C14H12N2Se4 [No. 2] / r2SCAN+D3(BJ) / E_form: 0.05 eV per atom
AgCuS [Cmcm], -1% biaxial strain in the (001) plane / PBEsol+D3 (remark: doubtful: it relaxed to a cell whose proportions differ from the given one's by over 8%) / min. optical phonon freq. at Γ (imag. as negative): 45.68 cm^-1
VNiSi3 [No. 65] / r²SCAN / magnetic moment: 0.37 Bohr magnetons per atom
ordered TiSi0.5Ge0.5 [No. 47] / r²SCAN / a: 3.649 Å / unit-cell edge length b: 3.766 Å / cell length c: 4.448 Å / crystallographic density D_x: 5.336 g/cm³ / mean nearest-neighbour distance: 2.622 Å / shortest Si nearest-neighbour distance: 2.622 Å
VAu3 [Pm-3m] / vdW-DF-C09 / magnetic moment: 0.85 Bohr magnetons per atom
Sn2TiO4 [P42/mbc] / SCAN / calculated minimum direct energy gap: 1.319 eV; vs experiment: band gap = 1.5 eV (powder, surface photovoltage spectroscopy)
Ni2Ru3 [No. 71] / SevenNet-l3i5 (machine-learned potential) / bulk modulus K: 273 GPa
Mo4CoRh [No. 216] / r²SCAN / E_form: 0.44 eV per atom
Ca6Mg2CN [P4/mmm], at 0.5 GPa / PBEsol / average DOS within approximately ±0.2 eV of the Fermi level: 0.898 states/eV per atom
BaAgZn6 [No. 123] / LDA / average DOS within approximately ±0.2 eV of the Fermi level: 0.497 states/eV per atom
Ni8CuAu3 [No. 187], under an applied pressure of 1.5 GPa / r²SCAN (remark: doubtful) / magnetic moment: 0.39 Bohr magnetons per atom
Cs4RbKBi2 [No. 189] / r²SCAN / cell volume per atom: 54.9 Å^3/atom
Mo3Hf2Ta3C8 [P2/m] / vdW-DF2 / average DOS within approximately ±0.4 eV of the Fermi level: 0.337 states/eV per atom
TiNiSi-type MnCoSi, uniaxially strained by -1% along [010] / TM / average DOS within approximately ±0.4 eV of the Fermi level: 0.492 states/eV per atom / spin polarization near the Fermi level: -29.90 % / largest atomic spin magnetic moment: 3.087 μ_B; vs experiment: unstrained MnCoSi (Pnma): ordered moment = 2.6 μB (for Mn, at 4.2 K, by neutron diffraction)
Zr2ZnAl [Pmmm] / LDA / average DOS within approximately ±0.2 eV of the Fermi level: 0.674 states/eV per atom / mean Fermi velocity ⟨v_F⟩: 3.756 10⁵ m/s
TiReCo4 [F-43m] / TPSS / average DOS within approximately ±0.2 eV of the Fermi level: 1.307 states/eV per atom / spin polarization near the Fermi level: -31.29 % / largest atomic spin magnetic moment: 1.344 μ_B
CH4N2Se [No. 129], under an applied pressure of 2 GPa / SOGGA11 / electron effective mass m*: 1.03 m_e
HfTe5 [Cmcm], -1.5% uniaxial strain along [001] / r2SCAN+D3(BJ) / average Poisson strain: 0.266 %
Fe5Pt4Ni [No. 47] / LDA / bulk modulus K: 251 GPa
La3Sn4Ge2 [No. 12] / HSE06 / average DOS within approximately ±0.2 eV of the Fermi level: 0.380 states/eV per atom / Voigt–Reuss–Hill shear modulus: 31.00 GPa / modulus of elasticity (Hill average): 79.24 GPa / Hill-averaged Poisson ratio: 0.278 / longitudinal acoustic velocity (polycrystalline average): 3.821 km s⁻¹ / transverse elastic wave velocity in the polycrystal: 2.119 km s⁻¹
Hf3ZrAs4O2 [No. 38] / vdW-DF2 / average DOS within approximately ±0.2 eV of the Fermi level: 0.135 states/eV per atom
C3H12AlN [R3m], on the lattice of C3H12GaN / r²SCAN / calculated energy band gap: 5.84 eV
calcite-type zinc carbonate / PBEsol / cell volume per atom: 9.3 Å^3/atom; vs experiment: volume = 9.39 Å³/atom (diffraction)
vanadium monoselenide [No. 63] / AM05 / largest atomic spin magnetic moment: 2.040 μ_B